Computed values

Within r2SCAN meta-GGA, orthorhombic Cr6Si5 [Ibam] is found to have a V/N of 12.3 A^3/atom.
NiSi2O5 [Pbcn] was studied in r2SCAN+U, where its V/N equals 11.0 A^3/atom.
tetragonal HfMoO5 [P41212] was studied in r2SCAN+rVV10, where its V/N equals 16.0 A^3/atom.
Within DFT (PBEsol), tetragonal Co2LaRu2Y [P-4m2] is found to have a V/N of 16.5 A^3/atom.
orthorhombic B2C2Mg [Pnnm] was studied in r2SCANh, where its V/N equals 9.2 A^3/atom.
Within r2SCAN meta-GGA, monoclinic Pd5Te7 [C2/m] is found to have a V/N of 24.4 A^3/atom.
Nb8C [P-1] was studied in r2SCAN meta-GGA, where its V/N equals 16.8 A^3/atom.
trigonal CuPtSe2 [P3m1] was studied in r2SCAN+rVV10, where its V/N equals 19.3 A^3/atom.
Within r2SCAN+U, tetragonal CrF3 [I4/mcm] is found to have a V/N of 13.1 A^3/atom.
triclinic In2MoO3 [P-1] was studied in r2SCAN meta-GGA, where its V/N equals 16.3 A^3/atom.
rhombohedral AuO2Y [R-3m] was studied in r2SCAN meta-GGA, where its V/N equals 16.5 A^3/atom.
Within r2SCAN meta-GGA, CrNiC [Pmm2] is found to have a V/N of 9.1 A^3/atom.
triclinic As2Cu3O8 [P-1] was studied in r2SCAN+rVV10, where its V/N equals 11.6 A^3/atom. Experimentally, As2Cu3O8 (P21/c) has a volume of 11.37 Å³/atom (diffraction).
Within r2SCAN+rVV10, trigonal In2S5Zn2 [P3m1] is found to have a V/N of 21.8 A^3/atom. Experiment gives In2S5Zn2 (R3m) a volume of 22.00 Å³/atom (diffraction).
Within r2SCAN meta-GGA, Ba5Mn2Cu2Al2As6Te2 [I-4m2] is found to have a V/N of 25.6 A^3/atom.
orthorhombic MnSiThZn [Cmcm] was studied in r2SCAN meta-GGA, where its V/N equals 19.2 A^3/atom.